First-principles data

Crystal & Symmetry & System & Method & Remark & Result & measured \\
\hline
Sr2CaTi2O7 & I4mm & - & rigid-ion Morse (force field) & - & lowest ω_opt(Γ) (< 0 if imaginary) 93.11 cm⁻¹ & - \\
Ba2TiSnO6 & P4/mmm & +1% biaxial strain in the (001) plane & PBEsol & - & strain along the (001) plane normal -0.638 % & - \\
51R-SiC & R3m & +2% biaxial strain in the (0001) plane, other dimensions held & Tersoff (force field) & - & E_strain 14.88 meV atom⁻¹; average in-plane normal stress (+ tensile, − compressive) 11.30 GPa & - \\
InAlNAs & Pmm2 & - & r²SCAN & - & lowest ω_opt(Γ) (< 0 if imaginary) 115.1 cm⁻¹ & - \\
Sc2Ge3Te6 & R3m & +1% biaxial strain in the (0001) plane & rev-vdW-DF2 & - & N(E) within ~0.4 eV of E_F 0.254 states/eV per atom; E_strain 1.361 meV atom⁻¹; average in-plane normal stress (+ tensile, − compressive) 0.746 GPa & - \\
YYbAl2O6 & P-3m1 & +1.2% shear strain between [1-100] and [0001] & PBE0 & 4f levels left out & theoretical smallest direct gap 6.500 eV & - \\
RuSi2 & Fm-3m & - & PBE & without LO-TO splitting & maximum zone-center phonon frequency (no LO-TO splitting) 250 cm⁻¹ & - \\
MoTe2 & - & sheet & HSEsol & - & theoretical bandgap energy 1.7 eV & - \\
Pb3ZrTi2O9 & Pmm2 & +2% biaxial strain in the (001) plane, other dimensions held & PBE & doubtful & electron effective mass 1.37 m₀ & - \\
HfO2 & P-3m1 & - & PBE+D3(BJ) & - & crystal density 8.364 g/cc; mean nearest-neighbour (NN) spacing 2.098 Å; a 3.227 Å; c-axis length 4.634 Å; average of the 3 shortest interatomic distances from the O site 2.098 Å & HfO2 (phase not stated): density 10.01 g/cm³ \\
Ta2TiVC4 & P2/m & - & rev-vdW-DF2 & - & N(E) within ~0.2 eV of E_F 0.404 states/eV per atom & - \\
Na3As-type Rb3As & P63/mmc & -2% (0001) biaxial strain & MACE-MPA-0 (machine-learned potential) & - & E_strain 3.279 meV atom⁻¹; average in-plane normal stress (+ tensile, − compressive) -0.634 GPa & - \\
ordered NbAs0.5P0.5 & Cm & +1.6% strain along [100], no Poisson relaxation & PBE & - & N(E) within ~0.4 eV of E_F 0.303 states/eV per atom; E_strain 2.905 meV atom⁻¹; uniaxial normal stress (compression negative) 3.789 GPa & - \\
MoCo & R-3m & lattice fixed to that of MoRu & PBE & - & free-carrier plasma energy in the c direction 5.841 eV; ρ_0λ averaged over transport directions 5.475 10⁻¹⁶ Ω m²; basal-plane resistivity scaling figure of merit (ρ_0λ) 4.829 10⁻¹⁶ Ω m²; bulk resistivity × MFP, c direction 7.478 10⁻¹⁶ Ω m² & - \\
ordered Sb2P1.5As1.5Al & P3m1 & at a pressure of 1 GPa & PBE+D3(BJ) & - & average volume per atom 26 Å³ per atom & - \\
SiO2 & I41/amd & - & PBE+D3(BJ) & - & energy relative to the C2 phase 76.69 meV atom⁻¹ & - \\
Fe2CoPt5 & P4/mmm & - & PBEsol & - & theoretical bandgap energy 0.0 eV & - \\
Al3As2Sb & C222 & - & revTPSS & - & harmonic average of the effective mass of holes over crystal directions 0.234 m₀ & - \\
Ir3Pb & Pm-3m & - & AM05 & - & E_f 0.5 eV atom⁻¹ & - \\
α-BeCl2 & Ibam & -1% biaxial strain in the (100) plane & r2SCAN+D3(BJ) & - & harmonic average of the effective mass of holes over crystal directions 2.914 m₀; E_strain 0.669 meV atom⁻¹; average in-plane normal stress (+ tensile, − compressive) -0.494 GPa & - \\
ZrAl2Sn & Pmm2 & +2% axial strain in the [100] direction & PBEsol & - & N(E) within ~0.2 eV of E_F 0.422 states/eV per atom; E_strain 3.301 meV atom⁻¹; uniaxial normal stress (compression negative) 2.518 GPa & - \\
ZrPdSn & F-43m & -0.75% (111) biaxial strain & PBEsol & - & average volume per atom 21 Å³ per atom & unstrained ZrPdSn (F-43m): volume 21.05 Å³/atom (diffraction) \\
ordered Mg0.75Zn0.25O & R3m & +2% (0001) biaxial strain & PBE & - & a 3.067 Å; c-axis length 59.80 Å; crystal density 4.137 g/cc; mean nearest-neighbour (NN) spacing 2.154 Å; shortest Zn nearest-neighbour distance 2.169 Å; maximum distance from Zn to its first-shell neighbors 2.179 Å & - \\
MnFePtNi9 & P4mm & -2.4% (110) biaxial strain, out-of-plane dimension fixed & PBEsol & - & N(E) within ~0.4 eV of E_F 1.091 states/eV per atom; spin polarisation of the electronic states near the Fermi level -31.86 %; largest local spin magnetic moment μ_spin 2.946 μ_B; E_strain 23.95 meV atom⁻¹; average in-plane normal stress (+ tensile, − compressive) -14.51 GPa & - \\
Sr2ZrNbO6 & P4/mmm & - & r²SCAN & - & E_f -3.3 eV atom⁻¹ & - \\
NbAl & Cmme & - & optB86b-vdW & doubtful: it relaxed to a cell whose proportions differ from the given one's by over 8% & N(E) within ~0.2 eV of E_F 0.510 states/eV per atom; mean magnitude of the group velocity on the Fermi surface 4.864 10⁵ m/s & - \\
AgCuMn2Sb2 & P-4m2 & -0.75% (001) biaxial strain & MACE-MPA-0 (machine-learned potential) & - & E_strain 0.456 meV atom⁻¹; average in-plane normal stress (+ tensile, − compressive) -0.529 GPa & - \\
ordered Hf0.25Ti0.25Zr0.5O2 & P-42m & -1.5% axial strain in the [001] direction & PBE & - & a 5.123 Å; c-axis length 5.012 Å; crystal density 6.775 g/cc; mean nearest-neighbour (NN) spacing 1.994 Å; shortest O nearest-neighbour distance 1.868 Å; maximum distance from O to its first-shell neighbors 2.126 Å & - \\
RbK5Br6 & C2/m & - & PBE+D3(BJ) & - & E_f -2.1 eV atom⁻¹ & - \\
cubic SrZrO3 & Pm-3m & - & optB86b-vdW & - & average volume per atom 14 Å³ per atom & SrZrO3 (Pnma): volume 13.79 Å³/atom (diffraction) \\
LiNi6Ag2F18 & P321 & - & PBE+U & - & largest local spin magnetic moment μ_spin 1.840 μ_B & - \\
La4B2N5 & C2/m & - & CHGNet 0.3.0 (machine-learned potential) & - & average volume per atom 15 Å³ per atom & - \\